{"formula": "FeCoAl2(1 1 0)", "sg": "Fm-3m", "case": "4.0 Å thin film", "xc": "DFT-r2SCAN", "electronic density of states near the Fermi level (within about 0.2 eV) [states/eV per atom]": 0.688, "spin polarization near the Fermi level [%]": -52.29, "largest on-site spin moment [μB]": 2.757}
{"formula": "BaCaLaN2", "sg": "P2/m", "xc": "r²SCAN+rVV10", "theoretical Eg [eV]": 0.00}
{"formula": "Hf2Ti4In3", "sg": "C2/m", "case": "Hf_Ti (q = 0) (next to 1 Hf, 6 In and 5 Ti), 27-atom host supercell, chemical potentials taken from the elemental phases", "xc": "DFT-r2SCAN", "E_form [eV]": -0.02}
{"formula": "Sr5Mg4Zn", "sg": "P4/mmm", "case": "(101) surface, 4.0 Å film", "xc": "DFT-r2SCAN", "theoretical Eg [eV]": 0.00}
{"formula": "dibarium nitride(10-11)", "sg": "R-3m", "case": "6.7 Å thin film", "xc": "DFT-r2SCAN", "mean distance to the closest neighbouring atom [Å]": 2.575, "film thickness (nucleus to nucleus) [Å]": 4.765, "minimum distance between any two atoms [Å]": 2.566}
{"formula": "InGaSb2", "sg": "C222", "case": "Hg_In, substituted fraction x = 1/8", "xc": "PET-OMat-S (machine-learned potential)", "substitutional energy [eV]": 0.21}
{"formula": "Au3Cu2Zn3", "sg": "P-62m", "xc": "DFT-HSE06", "electronic density of states near the Fermi level (within about 0.4 eV) [states/eV per atom]": 0.252}
{"formula": "Sn5Te6", "sg": "C2/m", "xc": "DFT-r2SCAN", "electronic density of states near the Fermi level (within about 0.4 eV) [states/eV per atom]": 0.478}
{"formula": "Hf3Ni2Si3Ge", "sg": "Cm", "xc": "DFT-PBEsol", "heat of formation [eV atom⁻¹]": -0.80}
{"formula": "BaOsF6", "sg": "R-3m", "case": "Sr substituting for Ba, 1 in 4", "xc": "DFT-HSE06", "theoretical E_LUMO − E_HOMO [eV]": 2.180, "cell spin magnetic moment [μB]": 8, "largest on-site spin moment [μB]": 1.251}
{"formula": "ZnInF5", "sg": "C2/c", "xc": "DFT-HSE06", "theoretical largest gap near EF [eV]": 5.601, "theoretical E_LUMO − E_HOMO [eV]": 5.601}
{"formula": "ScAsSe", "sg": "Pnma", "case": "I substituting for Se, 1 in 8", "xc": "r²SCAN+SOC", "theoretical E_LUMO − E_HOMO [eV]": 0.000}
{"formula": "Sc3In2Al3N8", "sg": "P3m1", "xc": "DFT-PBEsol", "compression modulus [GPa]": 159}
{"formula": "SnGe5", "sg": "P1", "case": "Si_Sn (site 2 of 2), substituted fraction x = 1/6", "xc": "DFT-HSE06", "theoretical largest gap near EF [eV]": 0.363, "theoretical E_LUMO − E_HOMO [eV]": 0.363}
{"formula": "CaFeNiSi2(1 0 0)", "sg": "I-4m2", "case": "11.6 Å thin film", "xc": "DFT-HSE06", "electronic density of states near the Fermi level (within about 0.2 eV) [states/eV per atom]": 0.307, "spin polarization near the Fermi level [%]": 46.49, "largest on-site spin moment [μB]": 2.828}
{"formula": "ScHfMo4", "sg": "F-43m", "case": "Hf_Sc (q = 0), 24 atoms/cell", "xc": "DFT-PBEsol", "electronic density of states near the Fermi level (within about 0.4 eV) [states/eV per atom]": 0.734}
{"formula": "Ag2PbMnCl6(10-10)", "sg": "R-3", "case": "7.7 Å thin film", "xc": "r²SCAN+rVV10", "magnetization M [Bohr magnetons per atom]": 0.50}
{"formula": "Sb6S4Se2Te3", "sg": "Cm", "case": "2D sheet, layer count 1", "xc": "PET-MAD-S 1.6+D3(BJ) (machine-learned potential)", "cleavage energy Ecl [J/m2]": 0.31}
{"formula": "bismuth orthoborate(1 0 0)", "sg": "P21/c", "case": "12.4 Å thin film", "xc": "DFT (LDA)", "IP [eV]": 6.07}
{"formula": "tetragonal yttrium disilicide", "case": "Re_Si, substituted fraction x = 1/20", "xc": "PET-OMAD-S (machine-learned potential)", "substitutional energy [eV]": 0.32}
{"formula": "TaCoCuAl(1 1 0)", "sg": "F-43m", "case": "10.5 Å thin film", "xc": "DFT-r2SCAN", "work function φ [eV]": 4.75}
{"formula": "Ta5Pt", "sg": "Cmmm", "case": "(010) surface, 20.2 Å film", "xc": "r²SCAN+D3(BJ)-ATM", "electronic density of states near the Fermi level (within about 0.2 eV) [states/eV per atom]": 0.880}
{"formula": "orthorhombic gadolinium scandate", "xc": "DFT-PBEsol", "lattice constant a [Å]": 5.716, "b [Å]": 7.900, "lattice parameter c [Å]": 5.446, "density ρ [g/cm^3]": 6.758, "mean distance to the closest neighbouring atom [Å]": 2.115, "average distance from Gd to its 8 nearest neighbors [Å]": 2.495, "experiment": "a = 5.481, c = 7.929 Å (orthorhombic perovskite, Pbnm setting, on the paper's own axes), density = 6.638 g/cm³ (perovskite, from unit-cell volume)"}
{"formula": "LaMnRuC2", "sg": "I-4m2", "case": "v_Ru (q = 0), 25 atoms/cell", "xc": "DFT-r2SCAN", "remark": "doubtful: the average over energy may be far from the value at the Fermi level itself, and can even change the other way", "electronic density of states near the Fermi level (within about 0.4 eV) [states/eV per atom]": 0.472}